Computed values

Q: What does DFT-LDA give for AlB₃P₃As in Cm?
A: The theoretical band-gap energy is 0.5 eV.

Q: What does evGW@r2SCAN give for BiY2FeO6 in R3 (remark: not the ground state)?
A: The theoretical band-gap energy is 3.9 eV.

Task: estimate the evGW0@r2SCAN result for MgZn₄SSe₄ in I4̄m2 (using the CdZn₄SSe₄ cell parameters).
Answer: theoretical band-gap energy 2.9 eV

Q: What does HSE06+D3(BJ) give for WHfS₂Te₂ in P3̄m1 (-1% isotropic strain within the (0001) plane)?
A: The theoretical band-gap energy is 0.0 eV.

Q: What does HSE give for Sn2TiO4 in P42/mbc (+3% uniaxial strain along [110])?
A: The theoretical band-gap energy is 2.0 eV.
When unstrained Sn2TiO4 (P42/mbc) is measured, the band gap is 1.5 eV (powder, surface photovoltage spectroscopy).

Task: estimate the M05 result for Cd₂TaN₃ in C2/m (+0.8% strain applied along the [100] axis).
Answer: theoretical band-gap energy 2.8 eV

Q: What does HSE give for Sc3InGa2Al4N10 in C2?
A: The theoretical band-gap energy is 3.8 eV.

Q: What does HSEsol give for Al3InN4 in Pm-3m?
A: The theoretical band-gap energy is 3.2 eV.